Simulation summary

formula	symmetry	case	observed	theory	remark	result
InGa5Te6	-	free-standing 2D crystal, isotropic in-plane strain of -1.2%	-	r2SCAN+D3(BJ)	-	hole mass (harmonic mean over directions) 0.379 m_e
rock-salt NaF	-	-	shear modulus 31.4 GPa (298 K, ultrasonic pulse superposition), Young's modulus 76 GPa, C11 97 GPa, C12 24.3 GPa (villiaumite, single crystal, 298 K), C44 28.1 GPa (295 K)	DFT-PBEsol	-	shear modulus (Hill average) 31.49 GPa; Young's modulus (Hill average) 77.72 GPa; elastic constant C11 102.7 GPa; elastic constant C12 21.72 GPa; elastic constant C44 26.60 GPa
ordered Zr0.5Ti0.5S2	P-3m1, #164	under biaxial strain of -1.2% in the (0001) plane	-	PBE+D3(BJ)	-	volume 19.6 Å³/atom
ordered In0.5Al0.5P0.5Sb0.5	P3m1, #156	-	-	PBE+D3(BJ)	-	shear modulus (Hill average) 28.80 GPa; Young's modulus (Hill average) 74.17 GPa; elastic constant C11 100.6 GPa; elastic constant C12 41.46 GPa; elastic constant C13 29.19 GPa; elastic constant C33 123.2 GPa
CdSn3Mg2O6	P4mm, #99	-	-	PBE+D3(BJ)	-	hole mass (harmonic mean over directions) 1.199 m_e
spinel CoGa2O4	-	+2% strain applied along the [110] axis	-	TASK	doubtful: the result may have an error that comes from the set-up or the analysis	theoretical smallest direct gap 1.782 eV
Li2BiSbO4	Pmma, #51	-	-	SevenNet-l3i5 (machine-learned potential)	without LO-TO splitting	highest zone-center phonon frequency 512 cm-1
ScKH2F2	R3m, #160	-	-	rev-vdW-DF2	-	density 2.503 g/cm³; mean distance to the nearest neighbour 2.147 Å; lattice constant a 3.729 Å; lattice constant c 20.50 Å; mean distance from the K site to its 3 nearest neighbours 2.571 Å
half-Heusler ScAuSn	-	uniaxially strained by +3% along [001], zero transverse strain	-	CHGNet 0.3.0+D3(BJ) (machine-learned potential)	-	energy relative to the unstrained cell 4.815 meV/atom; uniaxial stress, positive in tension 2.300 GPa
AgCu5AlSn	R3m	-	-	DFT-r2SCAN	doubtful: it includes the strain energy of another functional's geometry	formation energy 0.02 eV/atom
Cd2GaTaP4	Pmm2, #25	-	-	PET-OMat-S (machine-learned potential)	-	formation energy -0.13 eV/atom
Co2PtPdSi4	Pm	-	-	DFT-PBEsol	-	density of states within about 0.2 eV of the Fermi level 0.266 states/eV per atom
SrPbCl4	R-3m, #166	+1.5% strain applied along the [11-20] axis	-	DFT-PBE	-	lattice constant c 24.20 Å; density 4.120 g/cm³; mean distance to the nearest neighbour 3.035 Å; shortest distance from Cl to its first shell of neighbours 3.031 Å; longest distance from Cl to its first shell of neighbours 3.078 Å; mean transverse strain -0.554 %
YScAlN3	Imm2, #44	-	-	DFT (LDA)	-	theoretical smallest direct gap 1.007 eV
double perovskite Cs2AgSbBr6	Fm-3m	-	-	DFT-r2SCAN	-	hole mass (harmonic mean over directions) 0.355 m_e; shear modulus (Hill average) 10.16 GPa; Young's modulus (Hill average) 26.91 GPa; elastic constant C11 42.65 GPa; elastic constant C12 16.93 GPa
ordered LuAs0.75P0.25	Pm-3m, #221	-	-	DFT-PBE	doubtful	shear modulus (Hill average) 48.24 GPa; Young's modulus (Hill average) 121.8 GPa; elastic constant C11 191.1 GPa; elastic constant C12 32.38 GPa; elastic constant C44 34.15 GPa; Poisson's ratio (Hill average) 0.262
ordered W0.5Mo0.5Ge0.5Si1.5	Cm, #8	+1.5% strain applied along the [100] axis	-	PET-OMat-S (machine-learned potential)	-	energy relative to the unstrained cell 3.534 meV/atom; uniaxial stress, positive in tension 5.307 GPa
ZrW4N5	I4/m, #87	-	-	MACE-MPA-0 (machine-learned potential)	-	elastic constant C11 294.2 GPa; elastic constant C12 387.2 GPa; elastic constant C13 231.5 GPa; elastic constant C33 614.3 GPa; elastic constant C44 -13.53 GPa
NbZr3O8	Pmm2, #25	-	-	DFT (LDA)	-	density 6.442 g/cm³; mean distance to the nearest neighbour 2.060 Å; lattice constant a 3.552 Å; lattice constant b 7.095 Å; lattice constant c 5.058 Å; mean distance from the Nb site to its 8 nearest neighbours 2.160 Å
Sn3ZnO4	Fmm2, #42	-	-	r2SCAN+D3(BJ)-ATM	-	hole mass (harmonic mean over directions) 1.034 m_e; energy relative to the Pmm2 order with 35% unlike pairs -7.883 meV/atom
Nb2MoReSeS7	-	free-standing 2D crystal, isotropic in-plane strain of -1.5%	-	DFT-r2SCAN	doubtful	work function 5.53 eV
VMoN2	P6_3/mmc, #194	-	-	DFT-PBE	-	volume 9.3 Å³/atom
VRh2Sn	I4/mmm, #139	-	-	DFT-r2SCAN	-	theoretical band gap 0.00 eV
Mo2NbW2C5	R-3m, #166	external pressure of 10 GPa	-	PBE+rVV10L	-	density of states within about 0.2 eV of the Fermi level 0.521 states/eV per atom
NbPBr	P-6m2, #187	-	-	rSCAN	-	density of states within about 0.4 eV of the Fermi level 0.643 states/eV per atom
L12 FeCu3	-	-	-	EAM (force field)	not the ground state	longitudinal speed of sound in a polycrystal 4.631 km/s; transverse speed of sound in a polycrystal 2.172 km/s; elastic Debye temperature 318.6 K
ordered Na0.5Li0.5Cl	P4/mmm, #123	under biaxial strain of -3% in the (001) plane	-	WC	-	volume 18.9 Å³/atom
antifluorite K2SnCl6	-	under biaxial strain of +2.25% in the (001) plane, other dimensions fixed	unstrained K2SnCl6 (Fm-3m): highest zone-centre phonon 322 cm⁻¹ (powder, Raman spectroscopy)	PET-MAD-S 1.6 (machine-learned potential)	without LO-TO splitting	highest zone-center phonon frequency 308 cm-1
PbSnSSe	Amm2, #38	-	-	DFT-HSE06	-	theoretical smallest direct gap 1.134 eV
MgZn2O3	Imm2, #44	external pressure of 10 GPa	-	DFT-r2SCAN	doubtful	hole mass (harmonic mean over directions) 0.814 m_e
hexagonal Mo5Si3	-	-3% strain applied along the [0001] axis	unstrained Mo5Si3 (I4/mcm): volume 14.17 Å³/atom (diffraction)	MACE-MPA-0 (machine-learned potential)	-	volume 14.3 Å³/atom
PbSn2O3	P2_1/m, #11	-	-	HSE06@PBE	-	theoretical smallest direct gap 2.151 eV